When orthorhombic hafnium orthosilicate (Cmmm) (keeping the TiSiO4 lattice) is calculated with HSE06 hybrid DFT, the theoretical energy gap is 3.41 eV. In the lab, unstrained HfSiO4 (amorphous) shows a band gap of 6.0 eV.
We ran DFT (PBE) on tetragonal Sr2NbSnO6 (P4/mmm) and found that its DOS within ~0.2 eV of EF is 0.206 states/eV per atom.
We ran LAK on HfZr2SnO8 (P-4m2) and found that its CBM effective mass is 0.50 m₀.
We ran HSE06 hybrid DFT on beta-copper(I) aluminate (+3% (010) biaxial strain) and found that its theoretical energy gap is 2.12 eV.
We ran DFT (PBEsol) on Sr2TiTaO6 (P4/mmm) and found that its enthalpy of formation is -3.17 eV per atom.
When tetragonal LaBiAl2O6 (I-42m) is calculated with DFT (PBEsol), the CBM effective mass is 0.29 m₀.
We ran DFT (PBE) on tetragonal Cu2Cd2N (P4/mmm) and found that its enthalpy of formation is 0.38 eV per atom.
When ScGaO3 (R3c) (on the lattice of ScAlO3) is calculated with MACE-MPA-0 (machine-learned potential), the Voigt–Reuss–Hill shear modulus is 84.25 GPa, the modulus of elasticity (Hill average) is 226.9 GPa, the elastic constant C11 is 409.9 GPa, the elastic constant C12 is 238.5 GPa, the elastic constant C13 is 180.8 GPa and the elastic constant C33 is 276.7 GPa.
We ran r2SCAN+D3(BJ) on rhombohedral LiDyPCl (R3m) (remark: doubtful: it includes the strain energy of another functional's geometry) and found that its enthalpy of formation is -1.66 eV per atom.
We ran PET-OMAD-S (machine-learned potential) on PbZnSSe (P3m1) (at 2 GPa) and found that its V/N is 26.2 Å3/atom.
We ran EAM (force field) on Fe2CoPtNi4 (Pmm2) and found that its V/N is 11.4 Å3/atom.
We ran PBE+D3(BJ) on MoPtSe4 (P-6m2) and found that its DOS within ~0.2 eV of EF is 0.524 states/eV per atom.
We ran DFT (PBEsol) on rhombohedral strontium nitride chloride (R-3m) and found that its static k value is 15.3.
We ran DFT-LDA on orthorhombic TiW (Cmmm) and found that its DOS within ~0.2 eV of EF is 1.310 states/eV per atom and its mean Fermi speed is 4.321 10⁵ m/s.
We ran HSE06 hybrid DFT on trigonal Mn2AsBr (P3m1) (at p = 2 GPa) and found that its largest local spin magnetic moment μ_spin is 4.059 μB.
When wurtzite MgSe (P63mc) (+3.6% shear strain between [0001] and [11-20]) is calculated with DFT-LDA, the orientationally averaged effective hole mass (harmonic average) is 0.452 m₀.
When tetragonal HMnO2 (I4/m) is calculated with r2SCAN meta-GGA, the V/N is 10.9 Å3/atom. Experimentally, HMnO2 (Pnma) has a volume of 8.72 Å³/atom (diffraction).
When β-cupric pyrophosphate (C2/m) ((100)-plane biaxial strain: +1%, cell clamped out of plane) is calculated with PBE+U+D3(BJ) (remark: not the ground state), the largest local spin magnetic moment μ_spin is 0.762 μB.
When SnGeTe2 (R-3m) is calculated with r2SCAN meta-GGA, the enthalpy of formation is -0.13 eV per atom.
When tetragonal MgSnO2 (P4mm) (keeping the CdSnO2 lattice) is calculated with rev-vdW-DF2 (remark: doubtful), the CBM effective mass is 0.54 m₀.
We ran DFT (PBE) on rhombohedral silicon carbide (R-3m) (under uniaxial strain of -0.8% in the [11-20] direction) (remark: without LO-TO splitting) and found that its highest-frequency Γ mode without LO–TO splitting is 881 cm-1. In experiments on unstrained SiC (3C (zinc blende), F-43m), the highest zone-centre phonon is 797.5 cm⁻¹ (292 K, FTIR reflectance).
When monoclinic HfTi3Si4 (P21/m) (P21/m atomic arrangement with 40% mixed pairs) is calculated with r2SCAN meta-GGA, the V/N is 15.3 Å3/atom.
We ran MEAM (force field) on Fe3CoNi2 (P4/mmm) and found that its V/N is 11.5 Å3/atom.
When rhombohedral SnCdZn4O6 (R3) is calculated with WC, the V/N is 13.1 Å3/atom.